Computed values

Task: estimate the r²SCAN+rVV10 result for AuAlO2 [I41/a].
Answer: formation energy -1.69 eV per atom

Task: estimate the r²SCAN result for monoclinic Na2Cu2IrO6 [C2/m].
Answer: formation energy -1.08 eV per atom

Q: What does r²SCAN+rVV10 give for orthorhombic CsSmMnSe3 [Cmcm]?
A: The density is 5.13 g/cm³ and the energy above competing phases is -2 meV/atom.

Task: estimate the r²SCAN+U result for tetragonal MnF2 (manganese(II) fluoride) [I4/m].
Answer: magnetic moment 0.00 μB per atom

Task: estimate the r²SCAN+rVV10 result for cubic NiAsTe [P2_13].
Answer: centre of the filled Ni d states -2.56 eV

Task: estimate the r²SCAN+rVV10 result for hexagonal Th2Co2I [P6_3/mmc] (no spin).
Answer: volume 24.3 Å³ per atom

Q: What does r²SCAN+U give for trigonal NiTiF6 [P-31c]?
A: The magnetic moment is 0.00 μB per atom.

Task: estimate the r²SCAN+U result for ZnCoFe4O8 [F-43m].
Answer: largest atomic moment 4.01 μB, magnetisation 1.31 T and lead of parallel spins over the best other order -57 meV per magnetic atom
When Co0.5Zn0.5Fe2O4 (alloy, Fd-3m) is measured, the saturation moment per atom is 0.8286 μB (nanostructure, 4 K, VSM to 10 T).

Q: What does PBEsol, fully quasi-harmonic give for orthorhombic Hf6Ti7B16 [Imm2]?
A: The mean linear thermal expansion at 300 K in the full quasi-harmonic approximation by PBEsol is 5.8 10⁻⁶/K.

Task: estimate the r²SCAN result for monoclinic RbHF2·H2O [Pc].
Answer: density 2.59 g/cm³, energy above competing phases 33 meV/atom and cohesive energy 3.56 eV/atom

Q: What does r²SCAN+D4 give for monoclinic ZrTe4Cl4 [Cm]?
A: The density is 4.42 g/cm³, the energy above competing phases is 149 meV/atom and the states at Fermi level is 0.22 per eV per atom.

Q: What does r²SCAN+U+rVV10 give for trigonal Ca2FeTeCl4 [P-3m1]?
A: The largest atomic moment is 3.32 μB, the magnetisation is 0.00 T, the size of the spin polarisation at Fermi level is 0.0 % and the lead of parallel spins over the best other order is -101 meV per magnetic atom.

Task: estimate the r²SCAN result for Ta5V7B8 [Amm2].
Answer: calculated band gap 0.00 eV

Task: estimate the r²SCAN result for Mn4Au [I4/mmm].
Answer: largest atomic moment 3.96 μB, magnetisation 0.00 T, size of the spin polarisation at Fermi level 0.0 % and lead of parallel spins over the best other order -237 meV per magnetic atom

Q: What does HSE give for tetragonal Rb2K4Te3 [I4/mmm]?
A: The calculated least direct gap is 2.84 eV.

Q: What does HSE give for K2SiH6 [P-3m1]?
A: The calculated band gap is 2.78 eV.

Q: What does r²SCAN give for C14 LuMg2?
A: The magnetic moment is 0.00 μB per atom.

Q: What does r²SCAN+rVV10 give for triclinic Ba2CrCl6 [P-1]?
A: The calculated band gap is 1.94 eV.

Q: What does the learned potential PET-MAD, at its own relaxed structure and not DFT's give for tetragonal CsCuSe [P4/nmm]?
A: The volume, as a learned potential alone relaxes it is 27.16 Å³ per atom, the formation energy, as a learned potential alone relaxes it is -0.685 eV per atom and the energy above rivals, as a learned potential alone relaxes it is 175 meV per atom.

Task: estimate the r²SCAN+rVV10 result for tetragonal Ag4TiTe4 [I-42m].
Answer: formation energy -0.28 eV per atom

Q: What does HSE give for monoclinic Hf2TiO6 [P2_1/c] (no spin)?
A: The calculated least direct gap is 4.26 eV and the density is 8.27 g/cm³.

Task: estimate the r²SCAN result for tetragonal ThCoAl2P [I4mm].
Answer: volume 17.4 Å³ per atom

Task: estimate the HSE result for monoclinic SrC2O5 [C2].
Answer: formation energy -1.88 eV per atom

Q: What does r²SCAN+D3 give for YSb3F12 [R3m]?
A: The density is 4.04 g/cm³ and the energy above competing phases is 66 meV/atom.

Q: What does r²SCAN+U give for rhombohedral Ba2Ni3F12 [R-3]?
A: The volume is 14.1 Å³ per atom.

Q: What does r²SCAN+U give for monoclinic AgVF7 [P2_1/m]?
A: The density is 3.54 g/cm³ and the energy above competing phases is 14 meV/atom.

Task: estimate the r²SCAN result for alpha′H-dicalcium silicate [Pnma].
Answer: volume 12.7 Å³ per atom
In experiments on Ca2SiO4 (Pnma), the volume is 13.72 Å³/atom (diffraction).

Q: What does r²SCAN give for Cs2Sn2Se2S3 [P-43m]?
A: The volume is 42.7 Å³ per atom.

Task: estimate the r²SCAN result for monoclinic LiLa2RuO6 [P2_1/c].
Answer: density 6.52 g/cm³, energy above competing phases -50 meV/atom and cohesive energy 5.98 eV/atom

Q: What does r²SCAN give for trigonal BaSrPt2O6 [P3m1]?
A: The formation energy is -1.68 eV per atom.

Q: What does r²SCAN give for monoclinic LiCu2O3 [C2/m]?
A: The density is 5.37 g/cm³, the energy above competing phases is 42 meV/atom, the cohesive energy is 4.05 eV/atom and the states at Fermi level is 0.21 per eV per atom.

Task: estimate the r²SCAN+U result for monoclinic Rb4CrO(CO3)2(HCO3) [Pm].
Answer: density 3.47 g/cm³